DFT results

| crystal | symmetry | case | functional | remark | result | experiment |
|---|---|---|---|---|---|---|
| Ni3 Pd1 Sc4 | R-3m, No. 166 | - | DFT-PBEsol | - | density of states within about 0.2 eV of the Fermi level 0.679 states/eV per atom | - |
| Hg1 Te7 Zn6 | I-4m2, No. 119 | - | MACE-MPA-0 (machine-learned potential) | - | formation energy -0.4 eV/atom | - |
| Ca2 O3 Ta1 | C2/m, No. 12 | - | PET-OMat-S (machine-learned potential) | - | volume 12 Å³/atom | - |
| TiNb2MoS8 | Imm2 | at 1 GPa | rev-vdW-DF2 | - | volume 18 Å³/atom | - |
| Hf2 Mn1 S3 Se3 | Cm, No. 8 | - | rVV10 | - | volume 23 Å³/atom | - |
| ordered PbS0.25Se0.5Te0.25 | Imma, No. 74 | Imma chemical order, 62% hetero-pairs | DFT-PBEsol | - | volume 29 Å³/atom | - |
| ordered AgAlS0.5Te1.5 | P1, No. 1 | P1 chemical order, 42% hetero-pairs | SevenNet-0 (machine-learned potential) | - | bulk modulus 41 GPa | - |
| Mn1 Ti1 W2 | P4/nmm, No. 129 | (001) in-plane biaxial strain of +2.4%, no out-of-plane cell relaxation | DFT (r2SCAN) | - | density of states within about 0.2 eV of the Fermi level 0.537 states/eV per atom; energy relative to the unstrained cell 28.97 meV/atom; mean in-plane stress, positive in tension 12.84 GPa | - |
| EuMgSb | I4/mmm | - | DFT (r2SCAN) | - | formation energy -0.9 eV/atom | - |
| ordered In0.25Al0.5Ga0.25As0.5Sb0.5 | Cm, No. 8 | - | mBJ | - | onset of strong absorption (10 per μm) 2.351 eV; reflectance at 589 nm 33.97 %; refractive index at 589 nm 3.777; extinction coefficient at 589 nm 0.249; refractive index at 193 nm 1.092; extinction coefficient at 193 nm 2.442 | - |
| Ag6 As1 P1 Te8 | Pm, No. 6 | - | DFT (r2SCAN) | - | formation energy 0.0 eV/atom | - |
| C14H14Br2N2OZn | P-1 | - | r2SCAN+D3(BJ)-ATM | - | computed smallest direct gap 2.174 eV | - |
| Cu1 Fe2 Pd1 Te8 | C2/m, No. 12 | - | PBEsol+DMFT | - | largest lasting moment of a d shell in the paramagnet 0.627 μB; largest instantaneous moment of a d shell 1.726 μB; mass enhancement of the quasiparticles 1.433 | - |
| B1 Mg3 N3 | P4/mmm, No. 123 | +1% axial strain in the [001] direction | DFT-PBEsol | - | volume 11 Å³/atom | unstrained B1 Mg3 N3 (P63/mmc): volume 12.46 Å³/atom (diffraction) |
| ordered Si0.5Ge0.5O2 | I-4, No. 82 | shear strain of +3.6% between the [100] and [001] directions | DFT-PBEsol | doubtful: two programs disagree under PBEsol | hole mass (harmonic mean over directions) 4.232 m_e | - |
| Lu1 O1 P1 Zn1 | R-3m, No. 166 | -1.2% axial strain in the [0001] direction | DFT (r2SCAN) | - | volume 16 Å³/atom | - |